Q: What does PBEsol give for ZrTiGe2Sb2 (P4mm)?
A: The formation energy is -0.6 eV/atom.

Q: What does PET-OMat-S (machine-learned potential) give for tetragonal Hf2TaMo3 (P4mm)?
A: The volume is 18 Å³/atom.

Task: estimate the LDA result for tetragonal Al3P2As (I-4m2) ((110)-plane biaxial strain: +0.5%).
Answer: energy relative to the unstrained cell 0.392 meV/atom and mean in-plane stress, positive in tension 0.609 GPa

Q: What does HSE06 give for orthorhombic Y2Si3 (Fdd2) (at the lattice parameters of Sc2Si3)?
A: The density of states within about 0.2 eV of the Fermi level is 0.278 states/eV per atom.

Task: estimate the LDA result for trigonal Zr3S2Se4 (P-3m1) ((0001)-plane biaxial strain: +2%).
Answer: volume 24 Å³/atom

Q: What does r2SCAN give for monoclinic Ca3Ga2Sb4 (C2/c)?
A: The formation energy is -0.8 eV/atom.

Q: What does r2SCAN give for hexagonal SrPt3Al2 (P6/mmm)?
A: The density of states within about 0.2 eV of the Fermi level is 0.263 states/eV per atom, the Drude plasma energy (mean over directions) is 5.725 eV, the Drude plasma energy (along c) is 8.677 eV, the resistivity times mean free path, ρλ (mean over directions) is 15.28 10⁻¹⁶ Ω m², the resistivity times mean free path, ρλ (in the basal plane) is 34.14 10⁻¹⁶ Ω m² and the resistivity times mean free path, ρλ (along c) is 7.260 10⁻¹⁶ Ω m².

Task: estimate the revPBE0 result for rhombohedral ScInS3 (R3c).
Answer: calculated band gap 3.4 eV

Q: What does r2SCAN give for trigonal SnSi11 (P3m1) (at the lattice parameters of GeSi11)?
A: The density of states within about 0.4 eV of the Fermi level is 0.080 states/eV per atom.

Q: What does rev-vdW-DF2 give for rhombohedral In3GaSe2S2 (R3m) ((0001)-plane biaxial strain: +2%)?
A: The calculated smallest direct gap is 0.206 eV.

Task: estimate the HSE06 result for trigonal In2B2NSb3 (P3m1).
Answer: bulk modulus 48 GPa

Q: What does r2SCAN give for tetragonal Rb2GaAlO4 (I-4)?
A: The electron effective mass is 0.39 m_e.

Q: What does r2SCAN give for tetragonal TaMoSi2P2 (P4mm)?
A: The volume is 15 Å³/atom.

Q: What does optB86b-vdW give for tetragonal AgIn3Sb2Te2 (P-4m2)?
A: The formation energy is -0.1 eV/atom.

Q: What does PET-OMat-S (machine-learned potential) give for tetragonal Cs2MnI5Br (I4mm)?
A: The lowest optical phonon at the zone centre (negative if imaginary) is 18.18 cm⁻¹.

Q: What does HSE06 give for hexagonal ZrPtGe (P63mc)?
A: The volume is 18 Å³/atom.
Experimentally, ZrPtGe (Pnma) has a volume of 16.91 Å³/atom (295 K, diffraction).